Compound & Theory & Mean atomic volume [Å^3/atom] & lab value \\
\hline
L21 Co$_2$FeGa & DFT (PBEsol) & 11.2 & volume = 11.80 Å³/atom (diffraction) \\